PBEsol run on InGaNAs, (11-20) film, about 7 Å thick (on the ordered crystal's own axes), with P for the outermost As finished: E_vac − E_CBM = 4.46 eV
LDA run on Ga6Te3Se2S, sheet (remark: doubtful) finished: E_vac − E_CBM = 3.94 eV
LDA run on SiO2, (001) film, about 9 Å thick, with Se for the outermost O finished: E_vac − E_CBM = 4.47 eV
LDA run on Sb2Se3, 2D sheet finished: E_vac − E_CBM = 4.80 eV
PBE run on AlN (space group F-43m), (110) surface, 13.9 Å film finished: E_vac − E_CBM = 2.90 eV [experiment: AlN (P63mc): electron affinity 1.9 eV]
PBEsol run on In2CTe (space group R3m), (11-20) surface, 5.9 Å film finished: E_vac − E_CBM = 4.34 eV
r2SCAN run on wurtzite MgTe (space group P63mc), (10-10) surface, 11.9 Å film finished: E_vac − E_CBM = 2.99 eV
AM05 run on In2GaAs3(100) slab (space group Imm2, No. 44), 4.2 Å slab finished: E_vac − E_CBM = 3.32 eV
rSCAN run on matlockite-type PrOCl(100) slab, 4.0 Å slab finished: E_vac − E_CBM = 4.25 eV
PBE run on zinc-blende BP(110) slab (space group F-43m, No. 216), 9.6 Å slab finished: E_vac − E_CBM = 5.08 eV
r2SCAN run on In2Ga2As3Sb (space group R3m), (11-20) surface, 6.4 Å film finished: E_vac − E_CBM = 4.59 eV
r2SCAN run on KCl, (110)-oriented slab, approximately 11 Å thick, with Ag on the outermost K sites finished: E_vac − E_CBM = 4.45 eV
r²SCAN+D3(BJ) run on InGaSe2 (space group P3m1), sheet, 1 layer (remark: doubtful) finished: E_vac − E_CBM = 4.28 eV
r²SCAN+D3(BJ) run on monoclinic HfO2(001) slab, 10.5 Å slab finished: E_vac − E_CBM = 2.80 eV [experiment: HfO2 (phase not stated): electron affinity 2.5 eV]
rev-vdW-DF2 run on SnGeSeTe (space group Pmc21), sheet, 3 layers (remark: doubtful) finished: E_vac − E_CBM = 3.75 eV
revTPSS run on β-InSe, 2D sheet, 2-layer finished: E_vac − E_CBM = 4.53 eV [experiment: InSe (layered, R3m): electron affinity 4.45 eV (few layers)]
PBEsol run on cubic CdF2(110) slab, 3.9 Å slab finished: E_vac − E_CBM = 4.78 eV [experiment: CdF2 (fluorite, Fm-3m): electron affinity 4 eV (single crystal, photoemission yield)]
HSE06@PBE run on Sb4Se3S3 (space group Pmn21, No. 31), 2D sheet, 1-layer (remark: doubtful) finished: E_vac − E_CBM = 4.06 eV
BLYP run on GaAlAs2(11-20) slab (space group R3m, No. 160), 10.0 Å slab finished: E_vac − E_CBM = 3.79 eV
PBE run on PbSnTe3(11-20) slab (space group R3m, No. 160), 8.7 Å slab finished: E_vac − E_CBM = 4.18 eV
r2SCAN run on ZnTe, (10-10)-oriented slab, approximately 7 Å thick, with Se on the outermost Te sites finished: E_vac − E_CBM = 3.52 eV
SCAN run on PbSnSeTe (space group R3m), (11-20) surface, 6.6 Å film finished: E_vac − E_CBM = 4.10 eV
HSE06@PBE run on wurtzite BeO(10-10) slab, 18.7 Å slab finished: E_vac − E_CBM = 1.07 eV [experiment: BeO (P63mc): electron affinity 1.5 eV]
r²SCAN+D3(BJ) run on W2SSe3 (space group Pmn21, No. 31), 2D sheet, 2-layer (remark: doubtful) finished: E_vac − E_CBM = 4.14 eV